MgS2Zn (space group #115), -0.75% biaxial strain in the (001) plane; GGA-PBEsol; lowest zone-centre optic mode frequency (negative when imaginary) 95.51 cm-1; orientationally averaged electronic relative permittivity εr,∞ 5.024; direction-averaged n(0) 2.241; birefringence n∥ − n⊥ relative to the optic axis -0.027
Ca3Y (space group #123); TPSS; electronic density of states near the Fermi level (within about 0.2 eV) 1.843 states/eV per atom; average Fermi velocity 1.831 10⁵ m/s
Ge2W (space group #139), -2.4% biaxial strain in the (110) plane; optB88-vdW; average volume per atom 15.3 Å^3/atom
Al5Ir3Pt2 (space group #123), +1% biaxial strain in the (001) plane; r²SCAN; a-axis length 2.959 angstrom; c 15.89 angstrom; mass density 13.16 g cm⁻³; avg. NN distance rNN 2.620 angstrom; shortest Pt–X distance (X in the first shell) 2.658 angstrom; longest Pt bond length in the first coordination shell 3.319 angstrom
AgCdCuGeSe2Te2 (space group #1), -2% uniaxial strain along [010]; DFT-LDA (remark: doubtful: the gap is so narrow that the bands may be crossed or inverted); theoretical VBM–CBM gap 0.05 eV
lonsdaleite Ge, +3% biaxial strain in the (11-20) plane; GFN1-xTB (tight binding); average volume per atom 25.4 Å^3/atom; vs experiment: unstrained Ge (Fd-3m): volume 22.63 Å³/atom (diffraction)
Ga2LaPd2Pt (space group #65), -3.6% biaxial strain in the (010) plane; HSE; electronic density of states near the Fermi level (within about 0.2 eV) 0.379 states/eV per atom
Ga2B6N5P3 (space group P3m1); TASK; harmonic average of the effective mass of holes over crystal directions 0.336 m0
Fe2Mn3Ni2 (space group #44); MACE-MPA-0 (machine-learned potential); average volume per atom 11.4 Å^3/atom
Cu3MoSe4 (space group #215); DFT-LDA; νH 0.299; longitudinal sound velocity vl (polycrystalline) 3.273 km s⁻¹; transverse sound velocity vt of the polycrystalline aggregate 1.751 km s⁻¹; elastic Debye temperature θD 213.0 K
AlTiZn (space group #194), -1% uniaxial strain along [1-100]; DFT-LDA; average volume per atom 14.6 Å^3/atom
AgCN (space group #160), -1% biaxial strain in the (11-20) plane; rev-vdW-DF2; harmonic average of the effective mass of holes over crystal directions 1.463 m0; strain energy per atom 2.645 meV per atom; mean in-plane stress σ∥ (positive = tensile) -2.267 GPa
Al2Ga6S3Se5 (space group #156), +3% biaxial strain in the (0001) plane; PET-MAD-S 1.6+D3(BJ) (machine-learned potential); average volume per atom 24.3 Å^3/atom
BaGaPd2 (space group #166), -0.5% biaxial strain in the (0001) plane; r²SCAN; theoretical VBM–CBM gap 0.00 eV
Ti3Nb4N7 (space group R-3m), at 1.5 GPa; r²SCAN; a-axis length 3.042 angstrom; c 53.33 angstrom; mass density 7.149 g cm⁻³; avg. NN distance rNN 2.158 angstrom; shortest Ti–X distance (X in the first shell) 2.116 angstrom; longest Ti bond length in the first coordination shell 2.135 angstrom
Al5RhTi4 (space group #123); r²SCAN+SOC; electronic density of states near the Fermi level (within about 0.2 eV) 0.751 states/eV per atom